DFT results

According to DFT-LDA, TiCrN2 in P4/mmm, no. 123 has a V/N of 8.7 Å3/atom. According to PET-OMat-S (machine-learned potential), double perovskite Ba2CaOsO6 (remark: not the ground state) has a V/N of 15.1 Å3/atom. Measurements on it find a volume of 14.60 Å³/atom (diffraction). At the MACE-MPA-0+D3(BJ) (machine-learned potential) level, CdInAlO4 in R3m (at 3 GPa) shows a V/N of 12.2 Å3/atom. According to PET-MAD-S 1.6 (machine-learned potential), ordered Si0.5Ge2.5N4 in Pm, no. 6 has a V/N of 12.0 Å3/atom.